## monoclinic MgP2SnS6 (C2), two-dimensional structure, 1 layer
HSE06@PBE results
valence band maximum below the vacuum level: 6.1 eV

## (110)-oriented zinc-blende aluminum arsenide surface (F-43m), 10.1 Å film
DFT-LDA results
valence band maximum below the vacuum level: 5.5 eV
experimental value: AlAs (F-43m): ionisation energy 6 eV

## CsMgCl3 (P63/mmc), (10-10) surface, 18.7 Å film
DFT (PBEsol) results
valence band maximum below the vacuum level: 6.2 eV

## In5GaSe6 (Cm), sheet, 1 layer
r2SCAN+D3(BJ) results
remark: doubtful
valence band maximum below the vacuum level: 6.1 eV

## Cd3Hg2S3Se2 (R3m), (11-20) surface, 8.6 Å film
r2SCAN+D3(BJ)-ATM results
valence band maximum below the vacuum level: 5.9 eV

## (11-20)-oriented trigonal ordered Ga0.5Al0.5As surface (P3m1), 6.0 Å film
DFT (PBEsol) results
valence band maximum below the vacuum level: 5.4 eV

## (11-20)-oriented trigonal HgMg3S2Se2 surface (P3m1), 6.2 Å film
DFT (PBEsol) results
valence band maximum below the vacuum level: 5.9 eV

## (010)-oriented orthorhombic Na2MnCl4 surface (Pbam), 11.8 Å film
BLYP results
valence band maximum below the vacuum level: 5.0 eV

## rhombohedral Cs2O (cesium oxide) (R-3m), (11-20) facet, 8.5 Å film
r2SCAN meta-GGA results
valence band maximum below the vacuum level: 1.9 eV

## (110)-oriented cubic zinc telluride surface, 8.7 Å film
HSE06 hybrid DFT results
valence band maximum below the vacuum level: 5.8 eV
experimental value: ionisation energy 5.76 eV ((110) face)

## (110)-oriented orthorhombic ordered Hf0.5Ti0.5O2 surface (Pmc2_1), 10.7 Å film
HSE03 results
valence band maximum below the vacuum level: 8.3 eV

## (11-20)-oriented rhombohedral ordered In0.5Al0.5N surface (R3m), 10.0 Å film
PBEsol+D3 results
valence band maximum below the vacuum level: 5.2 eV